First-principles data

PET-OMat-S (machine-learned potential) run on AsMn2Na2Sb (P4mm, No. 99), uniaxial strain ε = -1.2% along [110] (remark: doubtful: it relaxed to a cell whose proportions differ from the given one's by over 8%) finished: volume = 20 A^3/atom
PBEsol run on alpha-GeTe (R3m), +1% uniaxial strain along [11-20] finished: average transverse strain = -0.284 %
PBEsol run on orthorhombic magnesium silicon nitride, +2% biaxial strain in (010), no Poisson relaxation finished: static dielectric constant κ = 9; vs observed: unstrained MgSiN2 (Pna21): static permittivity = 10 (powder)
PBEsol run on indium(III) antimonide (InSb) (Immm, No. 71) finished: ΔH_f = 0.0 eV per atom; vs observed: InSb (F-43m): formation enthalpy = -30.5 kJ/mol (298.15 K)
PBEsol run on In2PAs (Pm), -0.5% biaxial strain in the (001) plane finished: volume = 27 A^3/atom
PBE+D3(BJ) run on SSeW (Pm, No. 6), -3.6% biaxial strain in (001), no Poisson relaxation finished: mean nearest-neighbor separation = 2.428 angstrom, minimum first-shell distance around S = 2.382 angstrom, distance from sulfur to the furthest atom in its first coordination sphere = 2.394 angstrom
r2SCAN run on Na3V6N11 (P4bm), -1% uniaxial strain along [100] finished: CBM effective mass = 1.63 m_0
CHGNet 0.3.0 (machine-learned potential) run on In2GaAlSe6 (R3), +3% uniaxial strain along [0001], other dimensions held finished: total energy per atom referenced to zero strain = 2.982 meV/atom, applied uniaxial stress (σ > 0 for tension) = 1.165 GPa
rev-vdW-DF2 run on MoS4Ti (P-6m2, No. 187) finished: ρ = 4.102 g/cc, mean nearest-neighbor separation = 2.419 angstrom, a-axis lattice constant = 3.238 angstrom, cell length c = 12.13 angstrom, average nearest-neighbor distance at the 3-coordinate S site = 2.419 angstrom
rev-vdW-DF2 run on Nb4AlTe8 (F-43m), +1.5% biaxial strain in the (111) plane finished: density of states within about 0.4 eV of the Fermi energy = 0.535 states/eV per atom
SevenNet-l3i5 (machine-learned potential) run on MoReSe4 (P-6m2, No. 187) (remark: doubtful: it includes the strain energy of another functional's geometry) finished: ΔH_f = -0.4 eV per atom
GFN1-xTB (tight binding) run on Ge3Si5 (Amm2, No. 38) finished: theoretical E_gap = 0.2 eV